First-principles data

C4H10Cl2N10Zn (C2/c), P = 12 GPa by r2SCAN+rVV10 -> cell parameter a 11.61 angstrom, unit-cell edge length b 8.571 angstrom, unit-cell parameter c 9.963 angstrom, ρ 2.566 g/cm^3, mean distance to the closest neighbouring atom 1.237 angstrom, shortest Zn nearest-neighbour distance 1.942 angstrom [measured: C4H10Cl2N10Zn (C2/c): a = 13.358, b = 9.694, c = 10.999 Å (single crystal, 120 K, single-crystal X-ray diffraction, on the paper's own axes)]
WIrCo2 (Cmcm), -0.8% biaxial strain in the (010) plane by DFT-PBEsol -> electronic DOS in a window of about ±0.2 eV centered on the Fermi energy 0.787 states/eV per atom, spin polarisation near the Fermi level 1.19 %, maximum local spin moment 0.261 μB, total energy per atom referenced to zero strain 3.347 meV/atom, average in-plane stress (tensile positive) -5.404 GPa
C6H16ClN (P31c) by r2SCAN+D3(BJ) -> lowest Γ-point phonon frequency excluding acoustic modes (imaginary reported as negative) 44.01 cm⁻¹
SrCaTiO4 (Cmcm) by EV93 -> mean electronic dielectric constant ε∞ 4.850, n_avg (long-wavelength limit, mean over directions) 2.202
Pb7STe6 (C2/m), under biaxial strain of +1% in the (001) plane, other dimensions fixed by hybrid DFT (HSE06) -> calculated energy gap 1.11 eV
Pt2Cu3Ag2 (R3m) by PET-OMAD-S (machine-learned potential) -> compression modulus 167 GPa
RaAs2O6 (P-31m) by DFT-PBEsol -> C33 159.2 GPa, C44 40.66 GPa, Poisson's ratio (Hill) 0.294, longitudinal sound velocity vl (polycrystalline) 5.463 km s⁻¹, vt (polycrystal) 2.950 km s⁻¹, elastic-constant Debye temperature TD 406.1 K
NbAu7 (Fm-3m) by WC -> E_f 0.14 eV atom⁻¹
ZrRh8 (I4/mmm) by DFT-PBEsol -> electronic DOS in a window of about ±0.2 eV centered on the Fermi energy 1.369 states/eV per atom
SrCa3Rh2Ag2N2 (Fmmm) by PBEsol+DMFT -> largest long-lived d-shell local moment in the paramagnetic state 0.077 μB, max. d-shell μ_inst 1.160 μB, quasi-particle mass in units of the bare band mass 1.052
MgCu2SnTe4 (Amm2) by DFT (r2SCAN) -> ρ 5.395 g/cm^3, mean distance to the closest neighbouring atom 2.623 angstrom, cell parameter a 4.423 angstrom, unit-cell edge length b 8.767 angstrom, unit-cell parameter c 12.39 angstrom, mean bond length between the Sn site and its 4 nearest neighbours 2.861 angstrom
UCu4Al8 (I4/mmm) by DFT-PBEsol -> calculated energy gap 0.00 eV
Cs2TaCl6 (P-3m1) by MS-PBEl -> E_f -1.62 eV atom⁻¹ [measured: Cs2TaCl6 (Fm-3m): formation enthalpy = -1711 kJ/mol (single crystal, 298 K)]
Cr (Im-3m), [001]–[110] shear strain: +4.5% by optPBE-vdW -> calculated energy gap 0.00 eV [measured: unstrained Cr (Im-3m): band gap = 0 eV (a metal, no gap)]
Ti3MoN4 (R-3m) by MACE-MPA-0 (machine-learned potential) (remark: without LO-TO splitting) -> highest Γ-point phonon frequency 542 cm⁻¹
Mg3Y3RhCuZn (P-62m) by DFT (LDA) -> electronic DOS in a window of about ±0.4 eV centered on the Fermi energy 0.751 states/eV per atom
Ga4Te2SeS (R3m) by rVV10 -> compression modulus 30 GPa
ZrSnPtSe6 (P3m1), (0001) biaxial strain, ε = +2% by r2SCAN+D3(BJ) -> total energy per atom referenced to zero strain 8.860 meV/atom, average in-plane stress (tensile positive) 2.825 GPa
MoTlOF2 (Imma), C2/m order by DFT-PBEsol -> E_f -1.65 eV atom⁻¹
Sc2AlNbO7 (C2/m), 0% unlike-species pairs, C2/m ordering by HSE12 -> median photon energy hν for optical transitions 10.12 eV
Bi4SSeTe4 (R3m), -1% strain applied along the [11-20] axis by rev-vdW-DF2 -> total energy per atom referenced to zero strain 0.540 meV/atom, applied uniaxial stress (σ > 0 for tension) -0.535 GPa
BeAg2SnTe4 (Ama2) by MACE-MPA-0 (machine-learned potential) -> compression modulus 39 GPa
BN (P-6m2), +2% strain applied along the [1-100] axis by DD-r2SCANH -> calculated energy gap 6.54 eV [measured: unstrained BN (P-6m2): optical gap = 6.04 eV (deep-UV cryogenic micro-photoluminescence of the exciton)]
Cu2ZnGeSe4 (Pmn21) by DFT (r2SCAN) -> volume per atom 21.8 Å^3/atom [measured: Cu2ZnGeSe4 (I-42m): volume = 21.73 Å³/atom (diffraction)]